crystal & symmetry & system & lab value & theory & remark & result \\
\hline
InGa3N4 & P3m1 & Cd substituting for Ga (site 3 of 6), 1 in 18 & In0.25Ga0.75N (alloy, wurtzite, P63mc): band gap 2.71 eV (film, spectroscopic ellipsometry) & LDA & - & computed largest E$_{g}$ near the Fermi energy 0.684 eV; computed occupied-unoccupied gap 0.000 eV \\
SrAgTaS$_{4}$ & P2$_{1}$/m, no. 11 & - & - & r²SCAN & - & minimum atomic pair distance r$_{min}$ 2.274 Å \\
Lu$_{2}$ZrO$_{5}$ & - & film, in (001) orientation,, approximately 11 Å thick, indexed in the ordered unit cell, with Y on the outermost Lu sites & - & HSE12s+SOC & - & ionization potential (IP) 5.6 eV \\
Al & I4/mmm & substitutional bismuth dopant, substitution level 1/36 & - & HSE & - & density of states N(E) averaged over approximately E$_{F}$ ± 0.4 eV 0.352 states/eV per atom \\
Co$_{2}$ZnSi & Fm-3m, no. 225 & Sb$_\text{Si}$, 1 out of 8 & - & GGA-PBEsol & doubtful & net spin magnetisation per cell 2.586 μ_B \\
Be2Nb3 & P4/mbm & Mo substituting for Nb (12-fold site), 1 in 18 & - & HSE12 & - & density of states N(E) averaged over approximately E$_{F}$ ± 0.4 eV 0.633 states/eV per atom \\
Sr$_{2}$SI$_{2}$ & C2/m, no. 12 & - & - & r2SCAN+D3(BJ) & - & computed band gap E$_{g}$ 3.3 eV \\
beta-Li3TaO4 & C2/c & - & smallest direct gap 4.85 eV (diffuse reflectance) & EV93 & - & computed largest E$_{g}$ near the Fermi energy 4.919 eV; computed occupied-unoccupied gap 4.919 eV \\
Sn$_{4}$Se$_{5}$ & I4/m, no. 87 & - & - & revTPSS & - & density of states N(E) averaged over approximately E$_{F}$ ± 0.4 eV 0.457 states/eV per atom \\
Hf5Zn & P4/mmm & (110) surface, 6.7 Å film & - & HSE & - & computed band gap E$_{g}$ 0.0 eV \\
LiCuIn$_{2}$Se$_{4}$ & I-42m, no. 121 & neutral V$_\text{In}$, calculated in a cell of 32 atoms & - & PBEsol+D3 & doubtful & net spin magnetisation per cell 0.163 μ_B; largest on-site spin moment 0.012 μ_B \\
Sc3SiSe2 & Immm & S substituting for Se, 10% S & - & MVS & - & density of states N(E) averaged over approximately E$_{F}$ ± 0.4 eV 0.318 states/eV per atom \\
HfIrGe & P6$_{3}$mc, no. 186 & (10-10) face, 11.0 Å thick film & - & GGA-PBEsol & doubtful: the cells may differ in a second way, such as a distortion that only some of them made, so their differences needn't come from the stated change & electron work function 4.8 eV \\
MgCdZn2O4 & R3m & neutral Cd vacancy, 32-atom cell, from the pure elements & - & GGA-PBEsol & - & formation energy E$_{f}$ 4.5 eV \\
Cr$_{2}$InSe$_{4}$ & I4$_{1}$/amd, no. 141 & Al$_\text{In}$, 1 out of 4 & - & PBEsol+DMFT & - & largest screened d-shell local moment in the paramagnetic phase 3.521 μ_B; highest instantaneous on-site magnetic moment of the d electrons 3.705 μ_B \\
CaAuZn$_{2}$Ga & Fmm2, no. 42 & - & - & HSE & - & computed band gap E$_{g}$ 0.0 eV \\